- Al₂SeS₂ (Cc, no. 9): r²SCAN+rVV10 mean atomic volume 22 Å³ per atom
- cubic KAlO₂: r²SCAN mean atomic volume 16 Å³ per atom [lab value: KAlO2 (Pbca): volume = 14.35 Å³/atom (300 K, diffraction)]
- CdBeSi₂N₄ (I4̄, no. 82): r²SCAN mean atomic volume 10 Å³ per atom
- HBO2 (P21/c): r²SCAN+rVV10 mean atomic volume 8 Å³ per atom [lab value: volume = 8.79 Å³/atom (183 K, diffraction)]
- MnFe2Co3 (P4/mmm): r²SCAN mean atomic volume 12 Å³ per atom
- quadruple perovskite YCu₃Cr₄O₁₂: r²SCAN mean atomic volume 10 Å³ per atom
- Sr₁₆V₈O₃₁ (strontium vanadium oxide) (P1, no. 1): r²SCAN+U mean atomic volume 14 Å³ per atom
- NaAgGa₂O₄ (sodium silver gallium oxide) (I4̄, no. 82): r²SCAN mean atomic volume 13 Å³ per atom